We ran vdW-DF2 on InCr₅S₈ (No. 12) and found that its calculated band gap is 0.00 eV.
We ran DD-RSH-CAM on CB₄Cl₆O (No. 160) (under +4.5% shear between [0001] and [112̄0]) and found that its calculated band gap is 7.71 eV.
We ran evGW0@r²SCAN on a sheet of Sn2SeTe (+2% biaxial strain in its plane) and found that its calculated band gap is 2.00 eV.
We ran PBEsol+U on KSmS₂ (No. 166) and found that its calculated band gap is 0.00 eV.
When InS (No. 58) (under +1.12% shear between [010] and [100]) is calculated with TASK, the calculated band gap is 2.34 eV. As measured, unstrained InS (Pnnm) has a band gap of 1.9 eV (single crystal, 300 K, optical measurements).
We ran PBEsol on ScBi₂Sb (No. 36) and found that its calculated band gap is 0.00 eV.
When CoPtAl2 (P21) (-1.5% uniaxial strain along [100]) is calculated with r2SCAN, the calculated band gap is 0.00 eV.
We ran PBEsol on schneiderhöhnite (Fe₄As₅O₁₃) (remark: not the ground state; doubtful: the cell isn't fully relaxed) and found that its calculated band gap is 0.00 eV.
When MnZnGa4O8 (F-43m) (+2% biaxial strain in the (111) plane) is calculated with HSE03, the calculated band gap is 2.35 eV.
We ran HSE06 on B₄N₃P (No. 38) and found that its calculated band gap is 1.43 eV.
We ran evGW@r²SCAN on In₂ScAlO₆ (No. 12) and found that its calculated band gap is 3.70 eV.
We ran HSE06+D3(BJ) on AlSeF (P-1) (on the lattice of AlTeF) and found that its calculated band gap is 3.82 eV.
When C₅H₅BO₄ (No. 14) ((001)-plane biaxial strain: +2.4%) is calculated with evGW0@r²SCAN, the calculated band gap is 5.77 eV.
We ran r²SCAN+rVV10 on VNi₂Zn₃ (No. 123) (keeping the NbNi₂Zn₃ lattice) and found that its calculated band gap is 0.00 eV.
When C₁₆H₁₂N₂O₈PtS₄ (No. 2) (at 4 GPa) is calculated with HISS+SOC, the calculated band gap is 2.17 eV.
We ran r2SCAN on GaAl₂N₃ (No. 38) and found that its calculated band gap is 2.88 eV. As measured, GaAl2N3 (alloy, P63mc) has a band gap of 4.87 eV (film, optical transmittance and reflectance).